Zr2CoGe (P21/m) | HSE06 hybrid DFT (remark: without LO-TO splitting) | highest-frequency Γ mode without LO–TO splitting: 240 cm⁻¹
2H-cadmium diiodide (P-3m1, No. 164) | rev-vdW-DF2 | calculated bandgap energy: 2.18 eV [measured: band gap 3.48 eV (an indirect gap, at 77 K, by optical absorption, on a single crystal)]
Cs2K3NaH4Br2 (Amm2, No. 38) | DFT (PBEsol) | cell volume per atom: 31.4 Å³/atom
Ta2ZrMoP4 (P3m1) | PET-MAD-S 1.6 (machine-learned potential) | formation energy: -1.02 eV atom⁻¹
K2HgSnSe4 (I-42m, No. 121), -1.5% (001) biaxial strain | r2SCAN meta-GGA | cell volume per atom: 28.3 Å³/atom [measured: unstrained K2HgSnSe4 (I-42m): volume 28.27 Å³/atom (diffraction)]
MgAu2SnTe4 (I-4), on the lattice of MgAg2SnTe4 | DFT (PBEsol) | calculated bandgap energy: 0.00 eV
Cd2Mg2SeS3 (C2) | HSE06 hybrid DFT | lowest Γ-point phonon frequency excluding acoustic modes (imaginary reported as negative): 65.72 cm⁻¹
ScZn2 (P6/mmm, No. 191) | DFT (PBEsol) | formation energy: -0.38 eV atom⁻¹